When the (110) facet of tetragonal CdCu2 (I4/mmm, tetragonal) (4.4-Å-thick slab) is calculated with PBE, the nearest-neighbor distance averaged over all atoms is 2.508 Å, the film thickness (nucleus to nucleus) is 2.933 Å and the shortest interatomic distance is 2.398 Å.
We ran revPBE on the (001) facet of C49 TiSi2 (5.3-Å-thick slab) and found that its work function φ is 4.21 eV. In the lab, TiSi2 (Fddd) shows a work function of 4.53 eV (photoemission in ultrahigh vacuum).
We ran PBE on monoclinic Zr3Si2GeN8 (C2, monoclinic) (remark: doubtful: the cell and its end members may not have kept one structure) and found that its mixing enthalpy with respect to C2 Zr3Ge3N8 and C2 Zr3Si3N8 is -37.82 meV atom⁻¹.
We ran PBEsol on α-LiMgP and found that its cell length a is 5.969 Å, its ρ is 1.944 g/cm^3, its nearest-neighbor distance averaged over all atoms is 2.584 Å and its mean P–neighbor distance (8 nearest neighbors) is 2.584 Å. As measured, LiMgP (F-43m) has a = 6.023 Å (C1).